| Formula | Symmetry | Case | Method | Remark | Result | measured |
|---|---|---|---|---|---|---|
| (0001) TlAs4O6Br surface | P6/mmm, hexagonal | - | r2SCAN+rVV10 | - | semilocal EA 2.89 eV; IE (semilocal DFT) 6.49 eV | - |
| HfO2: the (−111) surface of monoclinic HfO2 with 1 O and 4 H added, structure bf6a74 | - | - | r2SCAN | - | relative energy (starting structure = 0) -2.54 eV | - |
| zinc-doped GaSb containing 20 mol% GaAs, with a dopant concentration of 10^18.2 cm⁻³, grown at 450 °C and anion share 0.3 | - | - | HSE (33% exact exchange) defect energies in mass action | - | decimal logarithm of the hole number density per cubic centimetre 18.20; supersaturation Δμ -0.539 eV | - |
| Al knocked out of GaAs at +2.2% strain | - | - | PBEsol Born-Oppenheimer dynamics with relativistic knock-on kinematics | - | threshold electron beam energy for displacement damage 80.7 keV | - |
| ordered Sr0.75Ca1.25HfO4 | C2, monoclinic | gap: G0W0, wavelength: 589, thickness: 500 | r2SCAN | - | computed Kane parameter E_p for the transition across the lowest direct bandgap 0.09 eV | - |
| Ca2Pd2Cd | Immm | (112) surface | r2SCAN | - | work function 3.22 eV | - |
| alpha-SnS | - | - | HSE06 | - | computed electronic band gap 1.36 eV | band gap 1.09 eV (300 K, indirect) |
| HoSF | P4/nmm, tetragonal | - | r2SCAN | - | V/N 15.9 Å³/atom | volume 16.11 Å³/atom (diffraction) |
| ordered Cs0.4Li0.6F | P321, trigonal | - | DD-r2SCANH with spin-orbit coupling | - | computed electronic band gap 10.73 eV | - |
| LaPt | Fm-3m | (100) surface | PBE | - | specific surface energy 0.64 J m-2 | - |
| CuCa2AsF2 | P6_3/mmc, hexagonal | - | r2SCAN, with faces that a learned potential relaxed and DFT didn't | - | formation energy of a 5 nm nanoparticle from MLIP-relaxed slabs (no DFT relaxation) -2.399 eV atom⁻¹ | - |
| (100) In3La4Te surface | Pm-3m, cubic | - | r2SCAN | - | specific surface energy 0.57 J m-2 | - |
| (11-22) Ga3Ta5 surface | P6_3/mcm, hexagonal | - | r2SCAN | - | work function 4.37 eV | - |
| InP doped with Mg to 2.3×10¹³ cm⁻³ at a strain of +0.6% | - | - | VASP (PBEsol) | the next with an even envelope | energy splitting to the next level 21.3 meV | - |
| TiYO3I | C2/m, monoclinic | - | r2SCAN | - | V/N 19.7 Å³/atom | - |
| Er2Rh2Pb | Cmmm | no spin | r2SCAN | - | V/N 21.9 Å³/atom | - |
| ordered PbHg0.5Cd0.5F4 | P4/mmm, tetragonal | - | r2SCAN | - | net magnetization 0.00 μB/atom | - |
| Ta Σ5(210) GB with both B and C | - | - | PBE | - | specific grain-boundary energy -1.02 J m-2; energy of segregation -1.87 eV per solute; embrittlement potency -1.18 eV per solute; segregation energy of the least favorably bound solute -1.27 eV | - |
| Mg2Si | Pnma | - | r2SCAN | - | V/N 19.6 Å³/atom | Mg2Si (Fm-3m): volume 21.22 Å³/atom (diffraction) |
| K2Ge2O3 | I213 | - | r2SCAN | - | D_calc 3.51 g/cm3; energy above the lowest-energy combination of other phases 57 meV per atom; atomisation energy per atom 4.17 eV atom⁻¹ | - |
| InP: the InP(110) surface with 2 O and 4 H added, and 1 P removed, structure 96c25d | - | - | Our DFT code (PBEsol) | - | relative energy (starting structure = 0) 0.11 eV | - |
| Al knocked out of GaP at +1.7% strain | - | - | VASP (LDA) | - | E_d 8.78 eV; Frenkel energy 4.98 eV; energy barrier to the displaced atom's return 0.474 eV; defect-pair relaxation volume V_rel -1.16 Å³ | - |
| Be12NaS12Cl | R3, rhombohedral | - | r2SCAN | - | net magnetization 0.00 μB/atom | - |
| B2 CdAg | - | - | r2SCAN | - | net magnetization 0.00 μB/atom | - |
| VTi2Si5Sb | Pmmn, orthorhombic | - | r2SCAN | - | E_form -0.46 eV atom⁻¹ | - |
| Li4Rb2O3 | I4/mmm, tetragonal | - | optB86b-vdW | - | net magnetization 0.00 μB/atom | - |
| Pd2Mg | Pnma, orthorhombic | - | r2SCAN | - | E_form -0.59 eV atom⁻¹ | - |
| Pd5Rb | P6/mmm, hexagonal | - | PBE | - | V/N 19.8 Å³/atom | - |
| Ru5V2TiGe2 | I4/mmm, tetragonal | - | r2SCAN | - | V/N 13.5 Å³/atom | - |
| GaAcSi | Cmcm, orthorhombic | - | r2SCAN | - | V/N 24.5 Å³/atom | - |
| cubic double perovskite AlSr2SbO6 | - | - | r2SCAN+rVV10 | - | E_form -2.87 eV atom⁻¹ | - |
| HgCa2Br6 | Pnnm, orthorhombic | - | rev-vdW-DF2 | - | E_form -1.50 eV atom⁻¹ | - |